Computed values

HfZrMo2N4 in #187, 1 + 1 superlattice
functional: PBE
density of states within about 0.4 eV of the Fermi level: 0.290 states/eV per atom

Cu2OS in #115
functional: PBEsol
density of states within about 0.4 eV of the Fermi level: 0.440 states/eV per atom

Cu in Fm-3m
functional: PBEsol
density of states within about 0.4 eV of the Fermi level: 0.295 states/eV per atom
Drude plasma energy (mean over directions): 9.120 eV
resistivity times mean free path, ρλ (mean over directions): 6.534 10⁻¹⁶ Ω m²
experiment: plasma energy 8.7 eV (Drude fit with constant interband permittivity)

LaCeCu2Sn2 in P-6m2, 2 + 2 superlattice
functional: PBEsol
remark: doubtful: the average over energy may be far from the value at the Fermi level itself, and can even change the other way
density of states within about 0.4 eV of the Fermi level: 1.310 states/eV per atom
spin polarisation near the Fermi level: 45.10 %

MoWGe2Si2 in #39, 2 + 2 superlattice
functional: LDA
density of states within about 0.4 eV of the Fermi level: 0.182 states/eV per atom

Hf2S2SeTe in #8
functional: rev-vdW-DF2
density of states within about 0.4 eV of the Fermi level: 0.185 states/eV per atom

TiMoSi2 in #187
functional: LDA
density of states within about 0.4 eV of the Fermi level: 0.595 states/eV per atom

La2BiO2 in I4/mmm
functional: MS2
remark: doubtful
density of states within about 0.4 eV of the Fermi level: 0.158 states/eV per atom

InBAl2Sb2As2 in Pmm2
functional: PW91
density of states within about 0.4 eV of the Fermi level: 0.067 states/eV per atom

NbSSe in #8
functional: PBE+D3(BJ)
remark: doubtful
density of states within about 0.4 eV of the Fermi level: 0.645 states/eV per atom

TiFeSn in #216
functional: PBE
density of states within about 0.4 eV of the Fermi level: 1.139 states/eV per atom
spin polarisation near the Fermi level: -29.69 %
largest spin moment on one atom: 1.581 μB

Ga2SbBi in #160
functional: r²SCAN
density of states within about 0.4 eV of the Fermi level: 0.044 states/eV per atom

TiSnSe2S2 in #156, 4 + 4 superlattice
functional: PBE+D3(BJ)
density of states within about 0.4 eV of the Fermi level: 0.243 states/eV per atom

MnCoPtNi in #99
functional: r²SCAN+rVV10
density of states within about 0.4 eV of the Fermi level: 0.710 states/eV per atom
spin polarisation near the Fermi level: -56.21 %
largest spin moment on one atom: 3.765 μB

Hf3Zr3C2N2 in R32, 1 + 1 superlattice
functional: LDA
density of states within about 0.4 eV of the Fermi level: 0.583 states/eV per atom

L12 Fe3Pt in #221
functional: WC
density of states within about 0.4 eV of the Fermi level: 1.312 states/eV per atom
spin polarisation near the Fermi level: -18.45 %
largest spin moment on one atom: 2.545 μB
experiment: ordered moment 2.7 μB (for Fe)